DFT results

crystal; symmetry; system; functional; heat of formation [eV/atom]; lab value
LiCePO; P4/nmm, #129; -; r²SCAN; -2.1; -
Cs2PdI2Br4; Imm2, #44; -; r²SCAN+rVV10; -1.1; -
H2B2P2O7; C2/c, #15; -; r²SCAN; -2.0; -
hexagonal LaPO4; -; -; r²SCAN; -3.3; LaPO4 (P21/c): formation enthalpy -1994 kJ/mol (powder, 298 K, oxide melt solution calorimetry)
ZnSnSe2; R3m, #160; -; r²SCAN+rVV10; -0.5; -
Cs3CuGe4; Pmmn, #59; -; r²SCAN; -0.3; -
NaSi2N3; Cmc21; -; r²SCAN+rVV10; -1.3; -
Hg2MoO4; I222, #23; -; r²SCAN+D4; -1.3; -
CrS2; P4_2/mnm, #136; -; r²SCAN+rVV10; -0.7; -
TlCdAsTe3; R3m, #160; -; r²SCAN; -0.2; -
LiYCu2As2; P-3m1; -; r²SCAN; -0.8; -
Al4SiC4; P6_3mc, #186; -; r²SCAN; -0.2; -
LaOs2Ge2; I4/mmm, #139; -; r²SCAN+rVV10; -0.5; -
CsRbLi6S4; Cm, #8; -; r²SCAN+rVV10; -1.4; -
KCu4P2; P6_3/mmc, #194; -; r²SCAN+rVV10; -0.3; -
CdSb2S4; R-3m; -; r²SCAN+rVV10; -0.4; -
Rb2K7(BH4)2; I-4m2; -; GGA-PBEsol; -0.2; -
orthorhombic Bi2Se3; Pnma; -; r²SCAN+D4; -0.4; Bi2Se3 (R-3m): formation enthalpy -33.9 kcal/mol (298 K, free-energy function of solid estimated, Knudsen effusion)
tetragonal AgO; -; -; r²SCAN; -0.2; Ag2O2 (P21/c): formation enthalpy -5.8 kcal/mol (298 K)
VMo10Rh; Immm; no spin; r²SCAN; 0.0; -
Cs2YAcS4; R-3m, #166; -; r²SCAN; -2.1; -
SrCaNi2P2; P6_3/mmc, #194; -; r²SCAN; -1.0; -
Mg3In2P4; P-3m1, #164; -; r²SCAN; -0.5; -
NaMo2S4; R-3m, #166; -; GGA-PBEsol; -0.7; -
Th2Cu2Se; R-3m, #166; -; r²SCAN; -0.8; -
ZnTiWO6; R3, #146; -; r²SCAN; -2.5; -
Cs2Ca(SeO3)2; R-3m, #166; -; r²SCAN+rVV10; -1.9; -
LiMgCd3P3; Cm, #8; -; r²SCANh; -0.5; -
TiGePo; R-3m, #166; -; r²SCAN+rVV10; -0.4; -
UO3; Immm, #71; -; r²SCAN+D4; -3.2; UO3 (orthorhombic): formation enthalpy -1219 kJ/mol, or -3.159 eV/atom (298 K)
NaLi2InP2; I-42d, #122; -; r²SCAN+rVV10; -0.6; -
BN; P-6m2, #187; -; HSE; -1.3; BN (phase not stated): formation enthalpy -59.97 kcal/mol (298 K, crystalline, fluorine bomb calorimetry)